First-principles data

| compound | space group | case | method | result | observed |
|---|---|---|---|---|---|
| Ni3Sn | I4/mmm | - | r2SCAN+rVV10 | mean atomic volume 12.4 Å³/atom | Ni3Sn (Fm-3m): volume 13.37 Å³/atom (diffraction) |
| Sb2O2Se | I4/mmm | - | DFT-PBEsol | shear modulus (VRH average) 21.35 GPa; isotropic Young's modulus in the Voigt–Reuss–Hill (VRH) scheme 59.59 GPa; elastic modulus C11 178.1 GPa; elastic modulus C12 94.51 GPa; elastic modulus C13 49.47 GPa; elastic modulus C33 133.6 GPa | - |
| Sc2Se2Te | Immm | ε_biax = +1.5% in the (100) plane | DFT-HSE06 | calculated energy gap 1.45 eV | - |
| SrErAu2Ga2 | P-3m1 | - | MACE-MPA-0 (machine-learned potential) | elastic modulus C44 24.69 GPa; Hill-averaged Poisson ratio 0.274; aggregate compressional wave velocity VP 3.190 km/s; aggregate shear-wave velocity VS 1.780 km/s; θD from the mean sound velocity 206.8 K | - |